## caesium telluride (0 1 2) (No. 62)
r2SCAN+rVV10 results
γ_surf: 0.3 J/m²

## monoclinic yttrium orthoniobate
DFT (r2SCAN) results
static k value: 20

## Cu2SiO3 (No. 36), temperature: 300
Boltzmann equation in PET-MAD, on a structure that the potential relaxed and DFT didn't results
mean lattice thermal conductivity κL at 300 K (BTE, machine learning potential): 3.63 W/(m·K)
κL along the highest-κL direction (BTE, MLIP, 300 K): 4.04 W/(m·K)
phonon thermal conductivity κph in the direction where it is lowest, from the Boltzmann equation with an ML potential at 300 K: 3.04 W/(m·K)
lattice thermal conductivity anisotropy ratio κ_max/κ_min at 300 K (BTE, machine-learned potential): 1.33
mean lattice contribution to the thermal conductivity at 300 K with all elements monoisotopic (Boltzmann equation, machine-learnt potential): 3.65 W/(m·K)
MLIP-BTE average phonon linewidth normalized by frequency at 300 K: 2.93 %

## lanthanum nickel dicarbide (No. 38)
DFT (r2SCAN) results
K0: 141 GPa

## AgCuAl2Te4 (I-4)
r2SCAN+rVV10 results
r2SCAN Boltzmann-transport lattice thermal conductivity κl along the best-conducting direction at 300 K: 4.18 W/(m·K)

## Ti5Pt3 intermetallic (No. 193)
DFT (r2SCAN) results
current spin polarization (I_maj − I_min)/(I_maj + I_min): 0.00 %
lowest plasma frequency ωp along any direction: 1.76 eV
highest Drude plasma frequency along any direction: 2.00 eV
resistivity scaling figure of merit ρ0 × λ: 32.1 10⁻¹⁶ Ω m²
resistivity × electron MFP, best axis: 24.5 10⁻¹⁶ Ω m²
ρλ figure of merit along the least favorable axis: 37.9 10⁻¹⁶ Ω m²

## CS2 (Cmce)
rev-vdW-DF2 results
ρ: 1.65 g/cm³
signed distance to the hull of all other phases (positive above): 313 meV per atom
experiment: density = 1.554 g/cm³

## tantalum tungsten boride Ta5W4B2 (No. 127), (1 1 2) face
DFT (r2SCAN) results
γ_surf: 3.3 J/m²

## manganese germanium nitride (No. 122)
DFT (r2SCAN) results
ΔHf: -0.4 eV/atom

## Be2Fe2GeSiO8 (R3)
r2SCAN+U results
ρ: 3.82 g/cm³
signed distance to the hull of all other phases (positive above): 47 meV per atom

## ZrV2O7 (Pa-3)
GLLB-SC results
theoretical minimum direct gap minus fundamental gap from GLLB-SC: 0.02 eV

## lithium silver bismuth antimonide Li4Ag2BiSb (No. 115), (1 1 2) face
r2SCAN+rVV10 results
γ_surf: 0.6 J/m²

## Mg2SeS (No. 115)
DFT (r2SCAN) results
K0: 54 GPa

## Fe2TiO5 (Cc)
r2SCAN+U results
atomic volume: 11 Å^3/atom
experiment: Fe2TiO5 (C2/c): volume = 10.43 Å³/atom (diffraction)

## BeAl3As3Se (Pmn21), (010) surface
DFT (r2SCAN) results
γ_surf: 0.5 J/m²

## lithium beryllium aluminum sulfide LiBe2AlS4 (No. 7)
HSEsol results
theoretical energy band gap: 4.7 eV